compound & space group & theory & atomic volume [A^3/atom] & experiment \\
\hline
WMoGe2Si2 & Amm2 & GGA-PBE & 15 & - \\
Ga4In3AlSb8 & Cm, #8 & MACE-MPA-0 (machine-learned potential) & 32 & - \\
CdZnS2 & P3m1 & PBEsol+D3(BJ) & 22 & - \\
Hf2ScKO6 & Pmm2, #25 & PW91 & 15 & - \\
niobium pentoxide (Nb2O5) & Pbam, #55 & DFT-LDA & 17 & Nb2O5 (C2/c): volume = 11.91 Å³/atom (diffraction) \\
InBiSe3 & R3m, #160 & PBE+D3(BJ) & 26 & - \\
TiLiO2 & I41/amd, #141 & r²SCAN & 9 & - \\
NbTa2Hf2CN4 & Cm, #8 & PET-OMat-S (machine-learned potential) & 11 & - \\